ulexite (NaCaB5O6(OH)6·5H2O): calculated and measured properties

### Density
| source | value | notes |
|---|---|---|
| r2SCAN+rVV10 | 2.05 g/cm³ | calculated |
| expt. | 1.96 g/cm³ | ulexite, specific gravity |
| expt. | 1.955 g/cm³ | ulexite |
| expt. | 1.9555 g/cm³ | ulexite, artificial material |
| expt. | 2 g/cm³ | ulexite, specific gravity, rounded |

### Volume
| source | value | notes |
|---|---|---|
| DFT (PBEsol) | 8.19 Å³/atom | calculated |
| PBE0 | 8.57 Å³/atom | calculated |
| SCAN | 8.25 Å³/atom | calculated |
| vdW-DF2 | 8.91 Å³/atom | calculated |
| rVV10 | 8.43 Å³/atom | calculated |
| r2SCAN meta-GGA | 8.36 Å³/atom | calculated |
| DFT-LDA | 7.68 Å³/atom | calculated |
| rev-vdW-DF2 | 8.38 Å³/atom | calculated |
| DFT (PBE) | 8.77 Å³/atom | calculated |
| HSE06+D3 | 8.25 Å³/atom | calculated |
| vdW-DF3-opt2 | 8.28 Å³/atom | calculated |
| optB86b-vdW | 8.35 Å³/atom | calculated |
| BLYP | 9.12 Å³/atom | calculated |
| vdW-DF-cx | 8.36 Å³/atom | calculated |
| expt. | 8.61 Å³/atom | diffraction |